Simulation summary

[mTASK] KAgTiF6 (P312): theoretical smallest valence-to-conduction band gap at the same k-point = 3.456 eV
[PET-OMat-S (machine-learned potential)] Cs2H2FCl3 (Fmm2), +1.2% uniaxial strain along [100]: mean atomic volume = 30 Å³ per atom
[r2SCAN] Ba6ZrSe5O3 (Fmm2): theoretical electronic band gap = 2.3 eV
[r2SCAN] Hf2GeN4 (I-42d), -1.2% uniaxial strain along [001]: ΔE vs. the undeformed cell = 1.466 meV atom⁻¹, uniaxial stress σ (positive in tension) = -3.188 GPa
[PBEsol] ordered NbW0.5Mo0.5 (Fm-3m): lowest zone-center optical phonon frequency (negative if imaginary) = 178.5 cm-1
[PBEsol] Nb5Ta (C2/m): lowest zone-center optical phonon frequency (negative if imaginary) = 107.7 cm-1
[r2SCAN] LiScNiSi (F-43m), +2.4% biaxial strain in the (001) plane: lowest zone-center optical phonon frequency (negative if imaginary) = 191.7 cm-1
[r2SCANh+SOC] Sr2SnO4 (Cmce), at 10 GPa: mean atomic volume = 14 Å³ per atom
[HSE06+D3] InCl2Br (C2/m): theoretical smallest valence-to-conduction band gap at the same k-point = 4.593 eV
[LDA] CsRbLi4AsP (Pmm2): formation energy per atom = -0.7 eV per atom
[BKS (force field)] coesite (SiO2), +2.4% biaxial strain in the (100) plane: mean atomic volume = 12 Å³ per atom; vs lab value: unstrained SiO2 (C2/c): volume 11.39 Å³/atom (diffraction)
[HISS+SOC] Rb2Au2HfS4 (C222) (remark: without LO-TO splitting): highest Γ-point phonon frequency = 373 cm-1
[PBEsol+DMFT] Cu2SbAsS8 (C2): max. long-lived d moment (PM state) = 0.000 μB, maximum instantaneous local moment of a d shell = 0.591 μB
[rev-vdW-DF2] CoPt2Ni (C2/m): average DOS within approximately ±0.4 eV of the Fermi level = 1.392 states/eV per atom, spin polarization near EF = -55.05 %, largest local spin magnetic moment μ_spin = 1.883 μB
[HSE06+BSE] Ba2MgB2O6 (C2/m): exciton binding energy (lowest direct state) = 0.797 eV, refractive index at 589 nm including excitonic effects = 1.914
[HSE06] KAsF4 (C2), +0.75% biaxial strain in the (001) plane: theoretical smallest valence-to-conduction band gap at the same k-point = 6.442 eV
[PBE0] Cs2PuCl6 (P-3m1), +1.6% biaxial strain in the (11-20) plane: magnetic moment per atom = 0.4 μB per atom
[r2SCAN] ordered NbW0.25Mo0.75 (P4/mmm): resistivity ρ at 300 K = 5 micro-ohm cm
[LDA] Mg4LaAg (P4/mmm) (remark: doubtful): average DOS within approximately ±0.2 eV of the Fermi level = 0.598 states/eV per atom
[LDA (VWN)] NbRh5 (Cmmm), +2.4% biaxial strain in the (001) plane: average DOS within approximately ±0.2 eV of the Fermi level = 0.913 states/eV per atom
[PBEsol] Nb2AsP (Imm2) (remark: without LO-TO splitting): highest Γ-point phonon frequency = 377 cm-1
[r2SCAN] ordered Mg2Si0.5Sn0.5 (P4/mmm): mean atomic volume = 23 Å³ per atom
[PET-OMAD-S (machine-learned potential)] IrCuZnAl (I-4m2), on the lattice of IrCuZnGa (remark: without LO-TO splitting): highest Γ-point phonon frequency = 293 cm-1
[optB88-vdW] Ta4Nb4NiPd3 (I4mm), at 3 GPa: average DOS within approximately ±0.4 eV of the Fermi level = 0.774 states/eV per atom
[HSE06] BaMg2S3 (P-3m1): theoretical electronic band gap = 2.6 eV
[LDA] CsH2P (Cm): lowest zone-center optical phonon frequency (negative if imaginary) = 81.32 cm-1
[LDA] Ag2Sc4BiAsSe4 (C222) (remark: doubtful): me* = 1.01 m₀
[PET-MAD-S 1.6 (machine-learned potential)] SrB2PtO6 (R-3), +1% biaxial strain in the (11-20) plane: ΔE vs. the undeformed cell = 1.424 meV atom⁻¹, direction-averaged in-plane stress σip (positive for tension) = 1.919 GPa
[EAM (force field)] δ-Pd2Al3 (P-3m1), -1% biaxial strain in the (11-20) plane (remark: without LO-TO splitting): highest Γ-point phonon frequency = 277 cm-1
[HSE06+BSE] hexagonal InGaO3 (P63/mmc), +1.5% shear strain between [0001] and [11-20]: refractive index at 589 nm including excitonic effects = 2.113
[AK13] GeSnO4 (Cmmm): theoretical electronic band gap = 2.0 eV
[PET-OMAD-S (machine-learned potential)] 2H-SiC: mean atomic volume = 10 Å³ per atom; vs lab value: volume 10.34 Å³/atom (diffraction)